r²SCAN run on Zr4TaIn3 (I4/mmm) finished: energy of formation = -0.3 eV/atom
r²SCAN run on Ba4PdIn intermetallic (C2/c, no. 15) finished: volume = 44 Å³/atom
r²SCAN run on Sr2InSn intermetallic (P21/m, no. 11) finished: elastic constant (C44) = 30.3 GPa, elastic constant (C55) = 19.3 GPa, elastic constant (C66) = 25.4 GPa, elastic constant (C15) = -5.2 GPa, elastic constant (C25) = 1.0 GPa, elastic constant (C35) = 1.1 GPa
r²SCAN run on Sr3Ga5 intermetallic (Cmcm, no. 63) finished: reflectance (450 nm) = 62 %, reflectance (550 nm) = 54 %, reflectance (633 nm) = 54 %, reflectance (650 nm) = 53 %
r²SCAN+rVV10 run on Td-molybdenum(IV) telluride finished: volume = 26 Å³/atom; vs measured: MoTe2 (P63/mmc): volume 24.96 Å³/atom (diffraction)
r²SCAN run on Ca3Pd8Zn intermetallic (R3m, no. 160) finished: absorption of a small sphere in water (400 to 700 nm) = 21 μm²/μm³, absorption of a small sphere in water (700 to 1350 nm) = 4.5 μm²/μm³
r²SCAN run on strontium gallium silicide (Sr2GaSi3) (Fmmm, no. 69) finished: colour CIELAB (L*) = 59, colour CIELAB (a*) = 5, colour CIELAB (b*) = -11, colour CIELAB (C*) = 12
r²SCAN run on Ca3Cu2Zn9 (Immm) finished: interband ε2 (3 eV) = 7.8, interband ε2 (5 eV) = 4.6
r²SCAN run on TlInCr2O8·2H2O (C2/m) finished: r2SCAN gap without the coupling = 2.48 eV
HSE06 run on gold silicide (Au4Si) (Im-3m, no. 229) finished: theoretical band gap with spin-orbit coupling = 0.00 eV
r²SCAN run on Zr4CP2N (P-3m1, no. 164) finished: states at the Fermi level = 0.38 per eV per atom
r²SCAN run on V2Ru (I4/mmm) finished: electrons per atom (filled shells, V 3d) = 3.9, band centre from the Fermi level (filled shells, V 3d) = -2.28 eV, electrons per atom (filled shells, Ru 4d) = 7.3, band centre from the Fermi level (filled shells, Ru 4d) = -3.52 eV
HSE06 run on Sb8Se3 (R-3m) finished: theoretical band gap = 0.0 eV
r²SCAN+U run on manganese neptunium bromide (MnNpBr6) (R-3, no. 148) finished: volume = 32 Å³/atom
r²SCAN run on CaYPd2In4 (Amm2) finished: absorption of a small sphere in water (400 to 700 nm) = 18 μm²/μm³, absorption of a small sphere in water (700 to 1350 nm) = 6.1 μm²/μm³
r²SCAN run on SrAu8Bi3 intermetallic (R3m, no. 160) finished: states at the Fermi level = 0.26 per eV per atom
r²SCAN run on Ti5Co4In intermetallic (P4/mmm, no. 123) finished: absorption of a small sphere in water (400 to 700 nm) = 9.2 μm²/μm³, absorption of a small sphere in water (700 to 1350 nm) = 5.7 μm²/μm³
r²SCAN run on calcium yttrium ruthenium silicide (CaYRu2Si4) (Pm, no. 6) finished: energy of formation = -0.8 eV/atom
r²SCAN+rVV10 run on AuSbCl6 (P-1, no. 2) finished: theoretical band gap = 1.2 eV
r²SCAN+U run on strontium calcium nickel fluoride (SrCaNiF6) (P-31c, no. 163) finished: elastic constant (C11) = 107 GPa, elastic constant (C12) = 60.3 GPa, elastic constant (C13) = 55.9 GPa, elastic constant (C33) = 67.9 GPa, elastic constant (C44) = 39.4 GPa, elastic constant (C15) = 8.2 GPa
r²SCAN run on sodium zinc antimonide (P4/nmm, no. 129) finished: plasma frequency = 1.23 eV, rms Fermi velocity = 3.98 ×10⁵ m/s, resistivity times mean free path = 150 ×10⁻¹⁶ Ω m², lowest plasma frequency = 0.38 eV, highest plasma frequency = 1.48 eV, resistivity times mean free path along best axis = 108 ×10⁻¹⁶ Ω m²
r²SCAN run on Ag2VO6As (P-1, no. 2) finished: elastic constant (C24) = -8.1 GPa, elastic constant (C25) = 8.9 GPa, elastic constant (C26) = -9.0 GPa, elastic constant (C34) = -11.3 GPa, elastic constant (C35) = 5.4 GPa, elastic constant (C36) = -12.4 GPa
r²SCAN+rVV10 run on gadolinium indium selenide (GdInSe2) (R-3m, no. 166) finished: electron density of states mass = 3.0 m_e, effective density of conduction states at 300 K = 1.3e+20 per cm³, distance to the next conduction band of its spin = 0.03 eV, hole mass = 0.28 m_e, hole density of states mass = 0.31 m_e, effective density of valence states at 300 K = 4.3e+18 per cm³
r²SCAN run on sodium osmium cadmium hydride (Na2OsCdH6) (P-3m1, no. 164) finished: volume = 13 Å³/atom